Computed values

Task: estimate the r2SCAN meta-GGA result for the (012) surface of Ti4GeSi3 [P21/m].
Answer: work function 4.1 eV

Q: What does r2SCAN meta-GGA give for copper(I) iodide [P-3m1]?
A: The mean atomic volume is 28 A^3/atom.
As measured, CuI (F-43m) has a volume of 27.74 Å³/atom (diffraction).

Task: estimate the r2SCAN meta-GGA result for the intermetallic LiCuAl(0001) surface [P-3m1].
Answer: work function 2.8 eV

Q: What does HSE06 hybrid DFT give for AgCu2TaS4 [P-42m]?
A: The computed bandgap energy is 2.8 eV.

Q: What does r2SCAN meta-GGA give for LiLa3Ta2O8F4 [I41/a]?
A: The mean atomic volume is 14 A^3/atom.

Task: estimate the HSE06 hybrid DFT result for GeS2 [I-42d].
Answer: computed lowest direct bandgap 3.88 eV and density 3.07 g/cc
In the lab, GeS2 (orthorhombic, Fdd2) shows a density of 2.94 g/cm³ (287 K).

Task: estimate the r2SCAN meta-GGA result for Pt5Si4 (platinum silicide) [I4/m].
Answer: mean atomic volume 17 A^3/atom

Task: estimate the GGA-PBEsol result for the (001) facet of ScNi4Si (scandium nickel silicide) [Cmmm] (NSP calculation).
Answer: surface energy γ 2.3 J/m2

Task: estimate the r2SCAN+rVV10 result for Mg10ZnO10(OH)F [R3m].
Answer: mean atomic volume 9 A^3/atom

Task: estimate the r2SCAN meta-GGA result for Nb3Fe3Al2 [C2/c] (remark: the magnetic order is undecided).
Answer: net magnetization 0.0 μ_B/atom

Q: What does GGA-PBEsol give for B5CN4 [Pmma]?
A: The shear modulus of elasticity is 360 GPa and the Young's modulus of elasticity is 813 GPa.

Q: What does r2SCAN meta-GGA give for CoNi2OsRhIr2Pt3 [P4mm]?
A: The density is 17.63 g/cc, the cohesive energy E_c is 5.95 eV atom⁻¹ and the total DOS at the Fermi energy is 0.939 per eV per atom.

Task: estimate the r2SCAN meta-GGA result for the (012) facet of CoPtP (cobalt platinum phosphide) [Pnma] (NSP calculation).
Answer: work function 5.0 eV

Task: estimate the r2SCAN meta-GGA result for Sc3Zr4Ir4Cu3Sn3Sb4 [C2].
Answer: shear modulus of elasticity 67 GPa and Young's modulus of elasticity 171 GPa

Task: estimate the the study of a defect (r2SCAN+rVV10, against HSE06's band edges) result for a H_i center in W3SeS5 [Cc].
Answer: formation energy of the defect with the Fermi level at mid-gap, under growth conditions that favour it 2.16 eV

Task: estimate the r2SCAN+rVV10 result for AuAlF8 [Pccn].
Answer: density 4.92 g/cc, formation energy with respect to competing phases 12 meV atom⁻¹ and cohesive energy E_c 3.60 eV atom⁻¹

Task: estimate the r2SCAN+rVV10 result for ZnGa2Cl4 (zinc gallium chloride) [P21/c].
Answer: computed bandgap energy 3.9 eV

Q: What does r2SCAN+U+V give for Cs4Ti3Cl10 (cesium titanium chloride) [Cmce] (element: Ti)?
A: The average Hubbard interaction ⟨U⟩ by the linear-response (LR) method at the r2SCAN level is 4.51 eV and the mean extended Hubbard parameter V for metal–ligand pairs (r2SCAN, linear response) is 0.30 eV.

Task: estimate the r2SCAN+rVV10 result for AgRhS2 [R-3m].
Answer: net magnetization 0.0 μ_B/atom

Task: estimate the r2SCAN meta-GGA result for LiMg2BeGa3Te8 [P-4].
Answer: shear modulus of elasticity 18 GPa and Young's modulus of elasticity 45 GPa

Task: estimate the r2SCAN+U result for Sm2MnScO6 (samarium manganese scandium oxide) [P-1].
Answer: K_0 176 GPa

Q: What does r2SCAN meta-GGA give for Mn17Ge3As4 [P4mm]?
A: The net magnetization is 0.2 μ_B/atom.

Task: estimate the r2SCAN meta-GGA result for the (100) surface of Cr2VBO6 [P-1].
Answer: ionization energy 4.6 eV

Q: What does r2SCAN meta-GGA give for Sc2HfFe5Co [R-3m]?
A: The shear modulus of elasticity is 79 GPa and the Young's modulus of elasticity is 199 GPa.

Q: What does the study of a defect (r2SCAN, against HSE06's band edges) give for N on O's site in LiBa2Sr2AgSc2HfO8Te2 [I-4m2]?
A: The formation energy of the defect with the Fermi level at mid-gap, under growth conditions that favour it is 2.23 eV.

Task: estimate the HSE06 hybrid DFT result for Mg11Al6Ti6O32 (magnesium aluminum titanium oxide) [R32].
Answer: formation energy from the elements -3.1 eV atom⁻¹

Task: estimate the r2SCAN+rVV10 result for Zn2BeTe3 (zinc beryllium telluride) [Cc].
Answer: shear modulus of elasticity 30 GPa and Young's modulus of elasticity 76 GPa

Task: estimate the r2SCAN meta-GGA result for LiCu3Co6O12 (lithium copper cobalt oxide) [P-31m] (remark: the magnetic order is undecided).
Answer: min(E_non-FM) − E_FM -2 meV per magnetic atom

Task: estimate the r2SCAN meta-GGA result for intermetallic Nb4W2NiTl2 [I4/mmm].
Answer: formation energy from the elements 0.1 eV atom⁻¹

Q: What does GGA-PBEsol give for Ti5Hg3B4CN [P3m1]?
A: The mean atomic volume is 12 A^3/atom.

Task: estimate the r2SCAN+rVV10 result for intermetallic CsPb [I41/acd].
Answer: mean atomic volume 47 A^3/atom

Task: estimate the r2SCAN+U result for PbNi2V2O8 [R-3].
Answer: density 5.89 g/cc and formation energy with respect to competing phases 37 meV atom⁻¹